Computed values

Within DD-r²SCANH, CsErZnTe₃ [Cmcm] (geometry: r2SCAN-rVV10) (remark: 4f levels left out) is found to have a calculated energy band gap of 2.54 eV. Experimentally, it has a band gap of 2.12 eV (approximate value).
rhombohedral caesium germanium bromide [R3m] (geometry: r2SCAN-rVV10) was studied in HSE06 with spin-orbit coupling, where its calculated energy band gap equals 1.47 eV.
Within r²SCAN0, sperrylite (platinum diarsenide) (with r2SCAN cell and atomic positions) is found to have a calculated energy band gap of 1.24 eV. In experiments on it, the band gap is 0.8 eV (thermal gap).
Within MS2, CsCl-type TlBr [Pm-3m] is found to have a calculated energy band gap of 2.04 eV. In experiments on it, the band gap is 2.7 eV (CsCl type, approximate).
Within HSE06, RbSc(SeO3)2 [P63mc] is found to have a calculated energy band gap of 6.00 eV. As measured, it has an optical gap of 4.9 eV (298 K, UV-vis diffuse reflectance).
antifluorite disodium telluride (geometry: r2SCAN-rVV10) was studied in LAK, where its calculated energy band gap equals 2.90 eV.
CsTmCdTe₃ [Cmcm] (geometry: r2SCAN-rVV10) was studied in HISS (remark: 4f levels left out), where its calculated energy band gap equals 2.46 eV. As measured, it has a band gap of 2.01 eV (orthorhombic).
dilithium tungstate-I was studied in RPBE, where its calculated energy band gap equals 5.14 eV. When Li2WO4 (R-3) is measured, the optical gap is 3.5 eV (indirect allowed Tauc fit, UV-Vis Kubelka-Munk Tauc plot).
Gd(NO3)(OH)2 [P21] was studied in r²SCAN, where its calculated energy band gap equals 4.16 eV.
Within HSE06, orthorhombic lead dibromide is found to have a calculated energy band gap of 3.47 eV. Experiment gives it a band gap of 4.23 eV (from exciton spectrum).
Within CAM-B3LYP, gahnite (zinc aluminate) (with r2SCAN cell and atomic positions) is found to have a calculated energy band gap of 9.34 eV.
Within optB86b-vdW, CrBr3 [R-3] is found to have a calculated energy band gap of 1.34 eV. As measured, it has an optical gap of 1.68 eV (4.2 K, optical absorption).
skutterudite cobalt triphosphide was studied in PBE0, where its calculated energy band gap equals 0.65 eV. When it is measured, the optical gap is 0.45 eV (at an unstated temperature).
Within BEEF-vdW, manganese selenophosphate [R3̄] is found to have a calculated energy band gap of 1.26 eV. Experiment gives MnPSe3 (R-3) an optical gap of 2.5 eV.
Within r²SCAN+D4, rhombohedral arsenic is found to have a calculated energy band gap of 0.00 eV. Experimentally, As (grey amorphous) has a band gap of 1.2 eV (300 K).
rock salt sodium hydride was studied in B3LYP, where its calculated energy band gap equals 5.49 eV.
chalcostibite copper antimony disulphide was studied in B3LYP, where its calculated energy band gap equals 1.79 eV. When it is measured, the optical gap is 1.4 eV (taken as an indirect edge, at an unstated temperature, by diffuse reflectance, on a powder).
Within CAM-B3LYP, cubic boron monoarsenide (with r2SCAN cell and atomic positions) is found to have a calculated energy band gap of 4.60 eV. Experiment gives it a band gap of 1.83 eV (zincblende, single crystal, UV-Vis transmission).
Cs₂MgSn₃Se₈ [P2₁2₁2₁] (geometry: r2SCAN-rVV10) was studied in GLLB-SC, where its calculated energy band gap equals 2.56 eV. As measured, it has a band gap of 1.92 eV (orthorhombic).
Within HSE06+D3, tetragonal lithium yttrium fluoride is found to have a calculated energy band gap of 10.45 eV. As measured, it has a band gap of 10.5 eV.
Within HISS, calcium wolframate [I4₁/a] (with r2SCAN cell and atomic positions) is found to have a calculated energy band gap of 6.48 eV.
Na2B8O13 [P21/c] was studied in HSE06, where its calculated energy band gap equals 7.20 eV.
Within r²SCAN+D3, A-type dipraseodymium trioxide [P3̄m1] (remark: 4f levels left out) is found to have a calculated energy band gap of 4.18 eV. Measurements on it find a band gap of 3.9 eV (single crystal, optical absorption edge).
bismuth tungsten oxide [Pca2₁] was studied in r²SCAN0, where its calculated energy band gap equals 4.48 eV.
LiBa₄Ga₅Se₁₂ [P4̄2₁c] (geometry: r2SCAN-rVV10) was studied in PBEsol-1/2, where its calculated energy band gap equals 2.84 eV.
chalcopyrite silver indium ditelluride (geometry: r2SCAN-rVV10) was studied in mTASK, where its calculated energy band gap equals 1.29 eV. Experimentally, it has a band gap of 0.96 eV.
galena (lead sulphide) was studied in PBE+D3, where its calculated energy band gap equals 0.36 eV. In experiments on PbS (Fm-3m), the band gap is 0.41 eV (bulk).
Within HSE06 with spin-orbit coupling, ZnB12O14(OH)10 [P21/c] (on the r2SCAN+rVV10 structure) is found to have a calculated energy band gap of 7.93 eV.
α-potassium hydrogen fluoride was studied in HSE06, where its calculated energy band gap equals 9.20 eV.
Ba₂CuTeO₆ [C2/m] was studied in PBEsol, where its calculated energy band gap equals 0.60 eV.
Within LC-ωPBE, pyrophanite (MnTiO3) [R-3] (on the r2SCAN+U structure) is found to have a calculated energy band gap of 8.89 eV.
Sr(N3)2 [Fddd] was studied in HSEsol, where its calculated energy band gap equals 4.94 eV.